DFT results

compound	space group	system	measured	theory	result
Nb1 Si6 W2	C2/m, #12	-	-	DFT (PBE)	unit-cell parameter a 8.613 Å; b-axis lattice constant 3.245 Å; cell parameter along the c axis 9.748 Å
tantalum pentoxide	Cmmm, #65	Zr at the Ta position, 25% Zr-doped	-	DFT (LDA)	unit-cell parameter a 3.850 Å; b-axis lattice constant 13.09 Å; cell parameter along the c axis 3.870 Å; avg. dopant–NN distance (6 neighbors) 2.071 Å; lattice volume change on a per-atom basis 2.206 %
infinite-layer SrFeO2	-	P at the O position, 6.25% P-doped	-	DFT (PBE)	unit-cell parameter a 3.979 Å; cell parameter along the c axis 3.582 Å; avg. dopant–NN distance (2 neighbors) 2.128 Å; lattice volume change on a per-atom basis 4.788 %
ordered W0.75Mo0.25O3	P4mm, #99	N at the O position (site 5 of 6), 8.33% N-doped	-	DFT (PBEsol)	unit-cell parameter a 5.324 Å; cell parameter along the c axis 7.923 Å; mean dopant–nearest-neighbour distance 1.734 Å; lattice volume change on a per-atom basis 0.867 %
Hf1 O4 W1	Cmmm, #65	-	-	DFT (PBE)	unit-cell parameter a 6.827 Å; b-axis lattice constant 7.001 Å; cell parameter along the c axis 3.067 Å; density 9.659 g cm⁻³; mean nearest-neighbour (NN) spacing 2.042 Å; smallest interatomic separation 2.014 Å
Bi2 Ge1 Sb2 Se7	P3m1, #156	Pb at the Sb position (site 2 of 2), on 1 of 6 sublattice sites	-	rVV10	unit-cell parameter a 4.163 Å; cell parameter along the c axis 22.56 Å; avg. dopant–NN distance (6 neighbors) 3.082 Å; lattice volume change on a per-atom basis 0.026 %
lithium iron arsenide	-	(100) surface slab, slab thickness of about 8 Å	-	DFT (PBE)	unit-cell parameter a 3.783 Å; b-axis lattice constant 6.155 Å; mean nearest-neighbour (NN) spacing 2.414 Å; distance between the outermost atomic planes 5.843 Å
alpha-vanadium pentoxide	Pmmn, #59	-	a = 3.562 Å (12 K, X-ray powder diffraction, on the paper's own axes)	DFT (PBEsol)	unit-cell parameter a 3.541 Å; b-axis lattice constant 11.53 Å; cell parameter along the c axis 4.332 Å
LiAg2Ga	Fm-3m	Si substituting for Ga, 1 in 8	-	DFT (PBEsol)	unit-cell parameter a 6.239 Å; avg. dopant–NN distance (8 neighbors) 2.668 Å; lattice volume change on a per-atom basis -0.394 %
Al2 As2 In1 P1	Cm, #8	-	-	DFT (PBE)	unit-cell parameter a 7.109 Å; b-axis lattice constant 12.26 Å; cell parameter along the c axis 4.106 Å
S1 Se5 Sn2 Zr1	P3m1, #156	Al at the Sn position (site 2 of 2), on 1 of 8 sublattice sites	-	PBE+D3(BJ)	unit-cell parameter a 3.763 Å; cell parameter along the c axis 17.86 Å; avg. dopant–NN distance (6 neighbors) 2.591 Å; lattice volume change on a per-atom basis -2.311 %
Nb2CSn MAX phase	-	O at the C position, on 1 of 8 sublattice sites	-	DFT (PBEsol)	unit-cell parameter a 3.239 Å; cell parameter along the c axis 13.66 Å; avg. dopant–NN distance (6 neighbors) 2.200 Å; lattice volume change on a per-atom basis -0.124 %
beta-silicon nitride	-	S at the N position (site 1 of 2), on 1 of 16 sublattice sites	-	DFT (PBE)	unit-cell parameter a 7.785 Å; cell parameter along the c axis 2.965 Å; avg. dopant–NN distance (3 neighbors) 2.158 Å; lattice volume change on a per-atom basis 4.716 %
titanium dioxide(B)	C2/m, #12	-	a = 12.197, b = 3.754, c = 6.535 Å (on the paper's own axes), density = 3.73 g/cm³ (TiO2(B), monoclinic)	DFT (r2SCAN)	unit-cell parameter a 12.21 Å; b-axis lattice constant 3.744 Å; cell parameter along the c axis 6.560 Å; density 3.699 g cm⁻³; mean nearest-neighbour (NN) spacing 1.856 Å; ∠(a, c) of the conventional cell 107.0 degrees
Br3 Cs1 Hg1	Pm-3m, #221	-	a = 5.77 Å (perovskite)	DFT (PBEsol)	unit-cell parameter a 5.546 Å; density 5.579 g cm⁻³; mean nearest-neighbour (NN) spacing 3.003 Å; average distance d_avg from Hg to the 6 nearest atoms 2.773 Å
inverse spinel Mg2SnO4	Imma	Al substituting for Mg (4-fold site), 1 in 8	-	DFT (PBE)	unit-cell parameter a 6.131 Å; b-axis lattice constant 6.278 Å; cell parameter along the c axis 8.682 Å; avg. dopant–NN distance (4 neighbors) 1.849 Å; lattice volume change on a per-atom basis -0.011 %
Mn1 Ni1 Se1 Te1	P3m1, #156	-	-	DFT (PBE)	unit-cell parameter a 3.894 Å; cell parameter along the c axis 5.738 Å; density 7.055 g cm⁻³; mean nearest-neighbour (NN) spacing 2.624 Å; smallest interatomic separation 2.607 Å
W3Mo	Cmmm	-	-	DFT (PBE)	unit-cell parameter a 3.174 Å; b-axis lattice constant 4.495 Å; cell parameter along the c axis 9.002 Å
As1 In3 P2	P3m1, #156	Ge at the P position (site 1 of 2), 25% Ge-doped	-	DFT (PBEsol)	unit-cell parameter a 4.205 Å; cell parameter along the c axis 10.51 Å; avg. dopant–NN distance (4 neighbors) 2.659 Å; lattice volume change on a per-atom basis 2.012 %
magnesium arsenide	P4_2/nmc, #137	-	-	DFT (PBEsol)	unit-cell parameter a 8.729 Å; cell parameter along the c axis 12.43 Å
Pb5SSe4	C2/m	Ga substituting for Pb (site 1 of 3), 1 in 15	-	DFT (r2SCAN)	unit-cell parameter a 7.463 Å; b-axis lattice constant 4.312 Å; cell parameter along the c axis 17.77 Å; avg. dopant–NN distance (6 neighbors) 2.905 Å; lattice volume change on a per-atom basis -2.040 %
Ca1 Pb1 S2	R-3m, #166	Cu at the Ca position, on 1 of 7 sublattice sites	-	DFT (PBEsol)	unit-cell parameter a 4.051 Å; cell parameter along the c axis 20.16 Å; avg. dopant–NN distance (6 neighbors) 2.742 Å; lattice volume change on a per-atom basis -1.836 %
ordered In0.4Ga0.6N	R3m, #160	-	-	DFT (PBEsol)	unit-cell parameter a 3.313 Å; cell parameter along the c axis 40.97 Å
Heusler TiCo2Sn	Fm-3m	Ni substituting for Co, 25% Ni	-	DFT (PBEsol)	unit-cell parameter a 6.009 Å; avg. dopant–NN distance (8 neighbors) 2.601 Å; lattice volume change on a per-atom basis 0.279 %
Hg3 Mg1 O6 Zn2	P3m1, #156	Mn at the Zn position (site 2 of 2), on 1 of 6 sublattice sites	-	rVV10	unit-cell parameter a 3.403 Å; cell parameter along the c axis 17.95 Å; avg. dopant–NN distance (4 neighbors) 1.930 Å; lattice volume change on a per-atom basis 0.060 %
CsRbO	I-4m2	under -0.5% of biaxial strain in the (001) plane	-	DFT (PBEsol)	unit-cell parameter a 4.850 Å; cell parameter along the c axis 6.875 Å
WMoO6	P4mm	Ta substituting for W, 1 in 4	-	DFT (PBE)	unit-cell parameter a 5.358 Å; cell parameter along the c axis 4.059 Å; avg. dopant–NN distance (5 neighbors) 1.948 Å; lattice volume change on a per-atom basis 0.839 %
ordered Hf0.5Ti0.5SSe	Pm, #6	-	-	PBE+D3(BJ)	unit-cell parameter a 5.819 Å; b-axis lattice constant 3.549 Å; cell parameter along the c axis 6.144 Å; density 5.869 g cm⁻³; mean nearest-neighbour (NN) spacing 2.494 Å; ∠(a, c) of the conventional cell 90.07 degrees
4H-zinc sulfide	-	ε_biaxial = +2.4%, strain plane (0001)	unstrained ZnS (4H, P63mc): a = 3.82, c = 12.48 Å	DFT (PBE)	unit-cell parameter a 3.941 Å; cell parameter along the c axis 12.42 Å
Au2PbP2	Cmcm	Cd substituting for Au (2-fold site), 1 in 12	-	DFT (r2SCAN)	unit-cell parameter a 3.273 Å; b-axis lattice constant 11.55 Å; cell parameter along the c axis 11.27 Å; avg. dopant–NN distance (2 neighbors) 2.537 Å; lattice volume change on a per-atom basis 0.867 %
ordered In0.5Ga0.5Se	P3m1, #156	-	-	PBE+D3(BJ)	unit-cell parameter a 3.894 Å; cell parameter along the c axis 16.26 Å; density 5.327 g cm⁻³; mean nearest-neighbour (NN) spacing 2.570 Å; mean interlayer spacing ⟨d⟩ 8.129 Å
ordered NiZnSb0.5As0.5	P4mm, #99	Ga at the As position, on 1 of 4 sublattice sites	-	DFT (PBEsol)	unit-cell parameter a 3.550 Å; cell parameter along the c axis 6.920 Å; avg. dopant–NN distance (5 neighbors) 2.658 Å; lattice volume change on a per-atom basis -0.368 %